First-principles data

crystal, symmetry, functional, V/N [Å3/atom], experimental value
monoclinic CoAgSnGe2, P2/c, r²SCAN, 17.6, -
monoclinic dicalcium silicate, Cm, r²SCAN, 13.3, Ca2SiO4 (P21/c): volume = 12.37 Å³/atom (diffraction)